{"formula": "ordered InP0.5As0.5", "sg": "#115", "case": "under biaxial strain of +1.6% in the (110) plane", "xc": "PBEsol", "energy relative to the unstrained cell [meV/atom]": 2.808, "mean in-plane stress, positive in tension [GPa]": 1.163}
{"formula": "alpha-SnS", "sg": "Pnma", "xc": "rev-vdW-DF2", "lattice constant a [Å]": 11.35, "lattice constant b [Å]": 4.026, "lattice constant c [Å]": 4.317, "density [g/cm³]": 5.077, "mean distance to the nearest neighbour [Å]": 2.648, "shortest distance from S to its first shell of neighbours [Å]": 2.648, "expt.": "a = 11.19, b = 3.98, c = 4.33 Å (295 K, synchrotron powder XRD, on the paper's own axes), density = 5.22 g/cm³ (orthorhombic, 298 K)"}
{"formula": "SnSi4C5", "sg": "Cm", "case": "+1% uniaxial strain along [010], other dimensions held", "xc": "optB88-vdW", "calculated band gap [eV]": 1.3}
{"formula": "1T-HfS2", "sg": "P-3m1", "case": "-2% uniaxial strain along [1-100]", "xc": "PBE+D3(BJ)", "remark": "without LO-TO splitting", "highest zone-center phonon frequency [cm-1]": 335, "expt.": "unstrained HfS2 (P-3m1): highest zone-centre phonon = 338 cm⁻¹ (Raman at room temperature)"}
{"formula": "gallium(III) phosphide (GaP)", "sg": "#186", "case": "in the unit cell of InP", "xc": "HSE03", "calculated smallest direct gap [eV]": 0.369, "expt.": "unstrained GaP (F-43m): smallest direct gap = 2.76 eV (E0 transition)"}
{"formula": "Li3Ga", "sg": "#225", "xc": "PBEsol", "bulk modulus [GPa]": 29}
{"formula": "cubic cadmium peroxide", "sg": "#205", "xc": "rSCAN", "formation energy [eV/atom]": -0.7}
{"formula": "AuAg2In3", "sg": "Amm2", "case": "-2% uniaxial strain along [100]", "xc": "LDA", "lattice constant a [Å]": 4.318, "lattice constant b [Å]": 3.317, "lattice constant c [Å]": 16.24, "density [g/cm³]": 10.81, "mean distance to the nearest neighbour [Å]": 2.833, "shortest distance from Au to its first shell of neighbours [Å]": 2.825}
{"formula": "Mg2Hg3Zn3S8", "sg": "P3m1", "case": "+2% biaxial strain in the (0001) plane", "xc": "PBE", "lattice constant a [Å]": 4.113, "lattice constant c [Å]": 26.15, "density [g/cm³]": 4.781, "mean distance to the nearest neighbour [Å]": 2.453, "shortest distance from Zn to its first shell of neighbours [Å]": 2.352, "longest distance from Zn to its first shell of neighbours [Å]": 2.471}
{"formula": "AgLiTa2O6", "sg": "#65", "xc": "PBE", "lattice constant a [Å]": 7.789, "lattice constant b [Å]": 7.829, "lattice constant c [Å]": 3.976, "density [g/cm³]": 7.845, "mean distance to the nearest neighbour [Å]": 2.095, "shortest distance from Ag to its first shell of neighbours [Å]": 2.512}
{"formula": "ordered Hg0.25Zn0.75Se", "sg": "#156", "xc": "PBEsol", "volume [Å³/atom]": 24}
{"formula": "Sr2SnTiO6", "sg": "#225", "case": "at a pressure of 5 GPa", "xc": "PBEsol", "remark": "doubtful", "hole mass (harmonic mean over directions) [m_e]": 1.051}